First-principles data

RbK2ReO4 (No. 82)
functional: LDA
remark: doubtful: it includes the strain energy of another functional's geometry
formation energy: -1.89 eV per atom

WNi3 (Pm-3n)
functional: HISS
volume: 11.5 Å³ per atom

LaY4Cu (P4/mmm), on the lattice of LaY4Ag
functional: SG4
density of states within about 0.2 eV of the Fermi level: 1.571 states/eV per atom

Ti3NbC2N2 (P4mm)
functional: MS1
density of states within about 0.2 eV of the Fermi level: 0.365 states/eV per atom

ordered CdS0.2Te0.8 (No. 82), +3.38% [001]/[110] shear strain
functional: PBEsol
remark: without LO-TO splitting
highest zone-center phonon frequency: 256 cm⁻¹

phase III KNO3, +0.5% (10-10) biaxial strain
functional: PBEsol
remark: doubtful
hole mass (harmonic mean over directions): 3.415 m_e

NbSiAs (No. 129)
functional: r2SCAN+SOC
formation energy: -0.65 eV per atom

alpha-TiPt
functional: LDA
volume: 14.8 Å³ per atom
experiment: TiPt (Pm-3m): volume 16.26 Å³/atom (diffraction)

Cu2TlGaSe4 (I-4)
functional: r²SCAN
density: 6.274 g/cm³
mean distance to the nearest neighbour: 2.450 Å
lattice constant a: 5.738 Å
lattice constant c: 11.53 Å
mean distance from Ga to its 4 nearest neighbours: 2.447 Å
mean distance from Tl to its 4 nearest neighbours: 2.696 Å

ScWO4 (No. 65)
functional: r²SCAN
lattice constant a: 6.672 Å
lattice constant b: 6.951 Å
lattice constant c: 3.022 Å
density: 6.939 g/cm³
mean distance to the nearest neighbour: 1.977 Å

Cu3AsSe4 (No. 215)
functional: PET-OMAD-S (machine-learned potential)
formation energy: -0.12 eV per atom
experiment: Cu3AsSe4 (I-42m): formation enthalpy -150 kJ/mol, or -0.19 eV per atom (at 298 K, by electromotive force measurements)

Ba2SnF6 (No. 71)
functional: MS0
mean electron effective mass: 0.98 electron masses

tetragonal TlInTe2 (I4/mcm)
functional: PBEsol
lowest optical phonon at the zone centre (negative if imaginary): 23.59 cm⁻¹
mean lattice thermal conductivity at 300 K: 0.480 W/(m K)
lattice thermal conductivity across the c axis at 300 K: 0.281 W/(m K)
lattice thermal conductivity along the c axis at 300 K: 0.879 W/(m K)
mean lattice thermal conductivity at 300 K with a single isotope of each element: 0.482 W/(m K)
experiment: thermal conductivity 0.46 W/(m K) (303 K, lattice part), thermal conductivity 0.5 W/(m K) (295 K)

La3SnO (No. 221), +1.6% (001) biaxial strain
functional: SevenNet-0 (machine-learned potential)
volume: 26.5 Å³ per atom

NaYRuH6 (No. 216)
functional: r²SCAN
density: 4.253 g/cm³
mean distance to the nearest neighbour: 1.869 Å
lattice constant a: 6.994 Å
mean distance from the Na site to its 12 nearest neighbours: 2.473 Å

PbGe3Si2N8 (No. 166)
functional: PET-OMat-S (machine-learned potential)
volume: 10.5 Å³ per atom

CsYSSe (No. 160)
functional: HSE06
volume: 30.8 Å³ per atom

La2MnO4 (No. 139), under 16 GPa
functional: HSE06
net magnetic moment: 0.00 μB per atom

NaKPdC2 (No. 156)
functional: HSE06
remark: without LO-TO splitting
highest zone-center phonon frequency: 1924 cm⁻¹

Hg5SSeTe3 (R3m), -2% uniaxial strain along [0001]
functional: Stillinger-Weber (force field)
energy relative to the unstrained cell: 2.028 meV/atom
uniaxial stress, positive in tension: -1.051 GPa

HfTiZn (P4/nmm)
functional: PET-OMAD-S (machine-learned potential)
lowest optical phonon at the zone centre (negative if imaginary): 60.04 cm⁻¹

Ca2Pd2Sn (No. 71)
functional: r²SCAN
density: 5.981 g/cm³
mean distance to the nearest neighbour: 2.844 Å
lattice constant a: 4.495 Å
lattice constant b: 5.736 Å
lattice constant c: 8.867 Å
mean distance from the Sn site to its 4 nearest neighbours: 2.706 Å

Al2BP2As (No. 156)
functional: r²SCAN
calculated band gap: 1.36 eV

CrHfAs2 (No. 164), +2% (0001) biaxial strain
functional: WC
density of states within about 0.4 eV of the Fermi level: 0.513 states/eV per atom
largest spin moment on one atom: 2.746 μB